DFT results

r²SCAN run on Ba2PdTeO6 in Fm-3m, #225 finished: volume per atom = 14.2 Å3/atom
r²SCAN+rVV10 run on Pb2TeSe in R-3m, #166 finished: volume per atom = 31.4 Å3/atom
r²SCAN+U run on Cs4FeCr2F12 in C2/m, #12 (remark: the magnetic order is undecided) finished: total magnetic moment per atom = 0.53 μB/atom
r²SCAN+U+rVV10 run on InVCl3 in Imma finished: ΔE_f = -1.32 eV/atom
HSE06 run on K2Pt3Se4 in Fmmm, #69 finished: theoretical band-gap energy = 1.74 eV
r²SCAN run on Cs2PtAs2 in Cmcm, #63 finished: volume per atom = 34.5 Å3/atom
r²SCAN+rVV10 run on Li2Si5B50O18 in P1, #1 finished: ΔE_f = -1.17 eV/atom
r²SCAN+U run on TiCl3 in C2/c, #15 finished: max. atomic moment = 0.85 μB, magnetisation μ_0M = 0.13 T, energy change from FM to the most stable non-FM ordering = 4 meV per magnetic atom
PBE run on yavapaiite-type BaGe(PO4)2 finished: theoretical density = 4.08 g/cm3, energy above the lowest-energy combination of other phases = -26 meV atom⁻¹, cohesive energy per atom = 5.45 eV/atom
r²SCAN run on Cs3ScF6 in R-3c, #167 finished: total magnetic moment per atom = 0.00 μB/atom
PBE run on LaIrGa2 in Cmcm, no spin finished: theoretical density = 9.51 g/cm3, cohesive energy per atom = 4.91 eV/atom, total DOS at the Fermi energy = 0.67 per eV per atom
r²SCAN run on RbLuInF7 in Cc finished: theoretical density = 5.53 g/cm3, cohesive energy per atom = 4.85 eV/atom
PBE run on LiMgCuSi in F-43m, #216 finished: theoretical density = 3.65 g/cm3, energy above the lowest-energy combination of other phases = 68 meV atom⁻¹, cohesive energy per atom = 2.97 eV/atom, total DOS at the Fermi energy = 0.13 per eV per atom
r²SCAN+rVV10 run on KNi2AlO6 in P-31m, #162 finished: total magnetic moment per atom = 0.00 μB/atom
r²SCAN run on LiNiFeO4 in Imma, #74 finished: maximal altermagnetic spin-splitting energy = 0.38 eV, average altermagnetic spin splitting = 0.037 eV, stabilization energy of the best altermagnetic state over the best non-altermagnetic state = 65.4 meV per magnetic atom
r²SCAN run on Rb2PbO3 in Cmc21, #36 finished: theoretical density = 5.78 g/cm3, energy above the lowest-energy combination of other phases = -57 meV atom⁻¹, cohesive energy per atom = 3.49 eV/atom [experimental value: Rb2PbO3 (Pnma): density = 5.84 g/cm³ (single crystal, X-ray density, X-ray diffraction)]
r²SCAN+rVV10 run on RbK2TbV2O8 in P-3m1 (remark: 4f moments left out) finished: total magnetic moment per atom = 0.00 μB/atom
r²SCAN+rVV10 run on LaGdO3 in P3m1, #156 finished: volume per atom = 15.1 Å3/atom
r²SCAN run on CaSc2ZrN4 in I4/mmm, #139 finished: ΔE_f = -1.88 eV/atom
r²SCANh run on KLi2NbO4 in P63cm, #185 finished: theoretical band-gap energy = 5.87 eV
r²SCAN run on RbNi3Pt2Al4 in R-3m, #166 finished: volume per atom = 17.1 Å3/atom
r²SCAN run on LiCo2BS4 in Pmn21 finished: theoretical band-gap energy = 1.21 eV
r²SCAN run on CoCrO(PO4) in C2/c, #15 finished: total magnetic moment per atom = 0.00 μB/atom
r²SCAN+rVV10 run on Pb2ZnWO6 in I4mm finished: theoretical density = 9.58 g/cm3, cohesive energy per atom = 5.18 eV/atom
r²SCAN run on LiHf2AsS3 in P-1 finished: theoretical density = 5.94 g/cm3, energy above the lowest-energy combination of other phases = 24 meV atom⁻¹, cohesive energy per atom = 5.25 eV/atom
r²SCAN+rVV10 run on SrHgTe2 in R3m finished: theoretical density = 6.09 g/cm3, cohesive energy per atom = 2.87 eV/atom
r²SCAN+rVV10 run on NaCrBr3 in P-1, #2 finished: theoretical density = 3.90 g/cm3, energy above the lowest-energy combination of other phases = 41 meV atom⁻¹, cohesive energy per atom = 3.14 eV/atom
r²SCAN run on Fe7RhN in I-4m2, #119 finished: ΔE_f = -0.08 eV/atom
HSE06 run on CeMgF6 in P42/m finished: theoretical minimum direct band gap = 4.45 eV
r²SCAN+U run on NaMnF3 in Cmcm, #63 finished: volume per atom = 12.3 Å3/atom [experimental value: NaMnF3 (Pnma): volume = 12.76 Å³/atom (diffraction)]
r²SCAN+U run on FeScO3 in Pm-3m, #221 finished: ΔE_f = -2.09 eV/atom
r²SCAN run on WMoSe2I2 in Imm2, #44 finished: theoretical density = 7.71 g/cm3, energy above the lowest-energy combination of other phases = 64 meV atom⁻¹, cohesive energy per atom = 4.00 eV/atom